Computed values

Task: estimate the r²SCAN+rVV10 result for PbNiZr2 in P2_1/m.
Answer: volume 20.5 Å³/atom

Q: What does optB86b-vdW give for Sc2BaAs2 in I4/mmm?
A: The volume is 26.2 Å³/atom.

Task: estimate the DFT (PBEsol) result for Al5ScN6 in P3m1 ((0001)-plane biaxial strain: +3%).
Answer: volume 11.4 Å³/atom

Task: estimate the HSE06 hybrid DFT result for AgZr2Sc2 in I4/mmm.
Answer: volume 22.4 Å³/atom

Q: What does r2SCAN meta-GGA give for AgCu in P-3m1?
A: The volume is 14.6 Å³/atom.

Task: estimate the DFT (PBEsol) result for MgHg4SeTe4 in Imm2.
Answer: volume 32.9 Å³/atom

Task: estimate the DFT (PBEsol) result for VHfGe2 in Imm2.
Answer: volume 17.4 Å³/atom

Q: What does r2SCAN meta-GGA give for Sn3TiO8 in Immm?
A: The volume is 11.7 Å³/atom.

Q: What does BEEF-vdW give for MgPt2In in Pmm2?
A: The volume is 17.5 Å³/atom.

Task: estimate the r2SCAN meta-GGA result for PbLi2GeS3Se in Cm ((010)-plane biaxial strain: -2%).
Answer: volume 21.3 Å³/atom

Q: What does r2SCAN meta-GGA give for LaVO4 (lanthanum orthovanadate) in I4_1/a (at p = 1.5 GPa)?
A: The volume is 13.3 Å³/atom.
When LaVO4 (P21/c) at ambient pressure is measured, the volume is 13.91 Å³/atom (diffraction).

Task: estimate the PET-OMat-S (machine-learned potential) result for NaAlS2 in P-3m1.
Answer: volume 18.3 Å³/atom